Calculations on Ni9GeSb2 (P4/mmm) (-2% uniaxial strain along [001]) with r²SCAN yield a volume of 12 Å³ per atom.
With vdW-DF-C09, we obtain for trigonal BaSi₂ (P-3m1) a volume of 25 Å³ per atom. In experiments on it, the volume is 25.20 Å³/atom (diffraction).
Calculations on SnSrCs₂GeSe₄ (Cm) with r²SCAN yield a volume of 34 Å³ per atom.
With r²SCAN, we obtain for AgIn5 (Cmmm) (+0.8% biaxial strain in the (100) plane) a volume of 25 Å³ per atom.